DFT results

A Pb substitutional on Ag in AgAlLi$_{5}$Sn (#160) (1 out of 4) was studied in revTPSS (remark: doubtful: it includes the strain energy of another functional's geometry), where its substitution energy equals 0.4 eV.

an O$_{2}$Ti-B(001) slab (6.3 Å thick film) was studied in PBEsol, where its electron affinity equals 4.4 eV. In experiments on O2Ti (phase not stated), the electron affinity is 4 eV.

a NbO$_{4}$Ti(100) slab (#119) (5.9 Å thick film) was studied in PBE, where its work function equals 3.7 eV.

Within SevenNet-0 (machine-learned potential), Pb$_{3}$SeSnTe$_{3}$ (#123) is found to have an elastic constant C44 of 11.81 GPa, a Poisson's ratio (Hill average) of 0.276, a longitudinal speed of sound in a polycrystal of 3.018 km/s, a transverse speed of sound in a polycrystal of 1.678 km/s and an elastic Debye temperature of 172.5 K.

ZrRe2 (P63/mmc) was studied in LDA, where its density of states within about 0.4 eV of the Fermi level equals 0.963 states/eV per atom.

A neutral Ga interstitial in GaBPAs (P3m1) (36-atom cell) was studied in r2SCAN, where its density of states within about 0.4 eV of the Fermi level equals 0.114 states/eV per atom.

Within PET-OMat-S+D3(BJ) (machine-learned potential), a neutral missing Zn atom (site 2 of 5) in CdS$_{6}$Zn$_{5}$ (#156) (36-atom supercell, referenced to the pure elements) is found to have a formation energy of 3.8 eV.

Within PBE, the (11-20) surface of Sn4C3Ge (P3m1) (9.4 Å film) is found to have a surface energy of 0.8 J/m².

A vanadium substitutional on Pt in a sheet of PtTe$_{2}$ (1 out of 12) was studied in PBE (remark: doubtful: the moment doesn't fit the electron count, so bands are partly filled on this k-mesh), where its calculated widest gap near the Fermi level equals 0.426 eV and its calculated gap between filled and empty levels equals 0.000 eV.

A neutral missing B atom in B$_{6}$Ni$_{20}$Sn$_{3}$ (#225) (supercell size: 29 atoms) was studied in r2SCAN (remark: doubtful: the moment doesn't fit the electron count, so bands are partly filled on this k-mesh), where its calculated gap between filled and empty levels equals 0.000 eV.

Within PET-OMAD-S (machine-learned potential), AuCu3-type In$_{3}$Y (#221) is found to have a volume of 24 Å³ per atom. When it is measured, the volume is 24.33 Å³/atom (diffraction).

Within r2SCAN, CoFeNi$_{6}$ (#123) is found to have a density of states within about 0.4 eV of the Fermi level of 0.822 states/eV per atom, a spin polarisation near the Fermi level of -67.36 % and a largest spin moment on one atom of 3.146 μB.